First-principles data

## orthorhombic PbSn3S8 (#65)
GGA-PBEsol results
density: 4.733 g/cm³
mean distance to the nearest neighbour: 2.531 Å
lattice constant a: 8.630 Å
lattice constant b: 8.694 Å
lattice constant c: 7.668 Å
mean distance from the S site to its 3 nearest neighbours: 2.583 Å

## tetragonal Ba2TiRuO6 (#123)
WC results
density of states within about 0.2 eV of the Fermi level: 0.400 states/eV per atom
largest spin moment on one atom: 0.005 μB

## hexagonal AlB3N2P2 (#187)
GFN1-xTB (tight binding) results
remark: doubtful: it relaxed to a cell whose proportions differ from the given one's by over 8%
volume: 11.0 Å³ per atom

## wurtzite InSb (P63mc), +1.5% shear strain between [0001] and [11-20]
PBE+D3(BJ) results
energy relative to the unstrained cell: 0.370 meV/atom
shear stress: 0.224 GPa

## monoclinic Co2Ni (#8)
EAM (force field) results
bulk modulus: 191 GPa

## 8H-zinc monosulfide, -1% biaxial strain in the (10-10) plane
PBEsol+D3 results
calculated band gap: 2.46 eV
expt.: unstrained ZnS (8H, P63mc): band gap = 3.83 eV

## rhombohedral TiNb4C2N3 (#160)
GGA-PBEsol results
calculated band gap: 0.00 eV

## tetragonal La2CoO4 (#139)
GGA-PBEsol results
formation energy: -2.68 eV per atom

## cattierite (cobalt disulphide)
GGA-PBEsol results
volume: 13.1 Å³ per atom
expt.: volume = 14.16 Å³/atom (295 K, diffraction)

## orthorhombic ordered InP0.875As0.125 (#42)
HSE results
calculated band gap: 1.34 eV

## tetragonal ordered Cd0.5Zn0.5S (#115), +2% uniaxial strain along [110]
GGA-PBE results
calculated smallest direct gap: 1.322 eV

## hexagonal ordered W0.5Mo0.5SSe (#187), -0.75% uniaxial strain along [1-100]
PBE+D3(BJ) results
remark: doubtful
electron effective mass: 0.50 electron masses